Simulation summary

Formula	Space group	Case	Functional	Remark	Result	experiment
BAlN2	P-4m2, no. 115	-	DFT-PBE	-	computed lowest direct bandgap 3.085 eV	-
Cu2AgSb	P-6m2, no. 187	-	DFT-PBEsol	-	bulk modulus B_0 101 GPa	-
LuRbSe2	R-3m, no. 166	-	DFT-r2SCAN	-	computed band gap E_g 2.3 eV	-
CdO	Fm-3m	-	TPSS	doubtful	electronic DOS in a window of about ±0.2 eV centered on the Fermi energy 0.041 states/eV per atom	-
AlCuCoNb	P4mm, no. 99	-	PW91	-	computed band gap E_g 0.0 eV	-
TiZr2HfN4	P4/mmm, no. 123	-	PET-OMat-S (machine-learned potential)	-	formation energy -1.8 eV/atom	-
BN	P-6m2, no. 187	+1.5% biaxial strain in the (0001) plane	rev-vdW-DF2	-	Voigt–Reuss–Hill shear modulus 98.74 GPa; polycrystalline Young's modulus (Hill) 232.8 GPa; stiffness matrix element C11 799.6 GPa; stiffness matrix element C12 144.3 GPa; stiffness matrix element C13 -7.66 GPa	unstrained BN (cubic (c-BN), F-43m): shear modulus 405 GPa; unstrained BN (hexagonal, P63/mmc): Young's modulus 33.78 GPa (ceramic, 298 K, hot-pressed, perpendicular to pressing)
Ta2AgAl5	P4/mmm	-	EAM (force field)	-	lowest optical-branch frequency at the BZ center (negative for an imaginary mode) 60.88 cm^-1	-
zinc-blende CdSe	F-43m	-	DFT-PBEsol	without LO-TO splitting	highest optical phonon frequency at Γ 168 cm^-1	zone-centre TO phonon 169 cm⁻¹ (zincblende, 300 K)
AlBP2	R3m, no. 160	on the lattice of GaBP2	DFT-PBEsol	-	computed lowest direct bandgap 1.438 eV	-
fcc Rh	-	-	r²SCAN+rVV10	-	cell volume per atom 14 Å^3/atom	volume 13.75 Å³/atom (diffraction)
TiSi2	I4/mmm, no. 139	-	DFT-PBEsol	-	volumetric mass density 4.136 g/cm^3; mean distance to the closest neighbouring atom 2.612 Å; a 3.168 Å; unit cell dimension c 8.327 Å; minimum nearest-neighbour distance for Ti 2.659 Å	TiSi2 (Fddd): density 4.13 g/cm³ (pycnometry)
ZrSiC2	P63mc, no. 186	-	PET-OMAD-S (machine-learned potential)	-	bulk modulus B_0 160 GPa	-
Au2Sc	I4/mmm, no. 139	-	DFT-r2SCAN	-	basal-plane resistivity due to electron-phonon scattering at 300 K 9.478 μΩ cm; phonon-limited resistivity along the c axis at 300 K 11.20 μΩ cm; electron-phonon coupling constant λ 0.173; electronic mean free path at T = 300 K 16.93 nm	-
zinc blende AlAs	F-43m, no. 216	-2.4% biaxial strain in the (110) plane, other dimensions held	DFT-r2SCAN	-	m_h* (harmonic average over directions) 0.281 m_e; E_strain 16.32 meV/atom; avg. in-plane stress (+ = tension) -4.942 GPa	-
A15 V3Si	Pm-3n, no. 223	-	DFT-PBEsol	-	bulk modulus B_0 209 GPa	bulk modulus 176.37 GPa (298 K, adiabatic)
Ba2N	R-3m, no. 166	+2% biaxial strain in the (0001) plane	optB88-vdW	without LO-TO splitting	highest optical phonon frequency at Γ 309 cm^-1	-
Heusler SnPd2Lu	-	-	DFT-r2SCAN	-	electronic DOS in a window of about ±0.2 eV centered on the Fermi energy 0.415 states/eV per atom; mean Fermi speed 6.183 10⁵ m/s	-
Ni2Pt3	P-3m1, no. 164	on the lattice of Al3Ni2	vdW-DF2	-	electronic DOS in a window of about ±0.2 eV centered on the Fermi energy 1.958 states/eV per atom	-
ScIn2N3	P-3m1, no. 164	-	DFT-PBE	-	formation energy -0.4 eV/atom	-
HfOs	Pm-3m	-	PET-MAD-S 1.6 (machine-learned potential)	-	bulk modulus B_0 201 GPa	-
antiperovskite InLu3N	-	-	DFT-PBEsol	-	a 4.625 Å; volumetric mass density 10.98 g/cm^3; mean distance to the closest neighbouring atom 2.504 Å	a = 4.671 Å (experimental value quoted from earlier work)
WC-type TaN	-	-	DFT-PBE	-	formation energy -1.1 eV/atom	TaN (phase not stated): formation enthalpy -58.2 kcal/mol (298 K)
YAg	Pm-3m	-	PET-OMAD-S (machine-learned potential)	-	Voigt–Reuss–Hill shear modulus 27.64 GPa; polycrystalline Young's modulus (Hill) 72.99 GPa; stiffness matrix element C11 92.87 GPa; stiffness matrix element C12 55.18 GPa; stiffness matrix element C44 35.73 GPa; polycrystalline Poisson's ratio ν (Hill average) 0.320	C11 102.4 GPa (300 K, experiment quoted from Morris et al. 2004), C12 54 GPa (300 K, experiment quoted from Morris et al. 2004), C44 37.2 GPa (300 K, experiment quoted from Morris et al. 2004)